First-principles data

Calculations on W4Se7S (space group Cm) (-3% biaxial strain parallel to (001)) with PET-OMAD-S+D3(BJ) (machine-learned potential) yield a volume of 17.7 Å³/atom. With GGA-PBEsol, we obtain for HfSi3CGe3 (space group Pmm2) a volume of 19.5 Å³/atom. With WC, we obtain for fcc gold a volume of 17.1 Å³/atom. Experiment gives it a volume of 16.88 Å³/atom (293 K, diffraction). Calculations on Ta5WN3 (space group Cm) (-2% biaxial strain in the (100) plane) with r²SCAN yield a volume of 12.8 Å³/atom. Calculations on TlAlH4 (thallium aluminum hydride) (space group P4/mmm) with GGA-PBE yield a volume of 12.4 Å³/atom. Calculations on BiSbSTe2 (space group R3m) with PBE+D3(BJ) yield a volume of 29.4 Å³/atom. Calculations on AuNiO2 (gold nickel oxide) (space group P6_3/mmc) (under uniaxial strain of -3% in the [1-100] direction) with MACE-MPA-0 (machine-learned potential) yield a volume of 11.8 Å³/atom. With GGA-PBEsol, we obtain for L12 Pd3Fe (+2.4% biaxial strain parallel to (001)) a volume of 14.2 Å³/atom. With GGA-PBEsol, we obtain for BaPbSn2O6 (barium lead tin oxide) (space group Pmm2) a volume of 14.0 Å³/atom. With PBE+D3, we obtain for antimony(III) telluride (Sb2Te3) (space group R-3m) (8 GPa) a volume of 28.5 Å³/atom. Experimentally, Sb2Te3 (R-3m) at ambient pressure has a volume of 31.24 Å³/atom (diffraction). With RPBE, we obtain for WVO4 (space group Cmmm) (at 8 GPa) a volume of 10.5 Å³/atom. Calculations on CdPb intermetallic (space group P-6m2) with revTPSS yield a volume of 26.2 Å³/atom.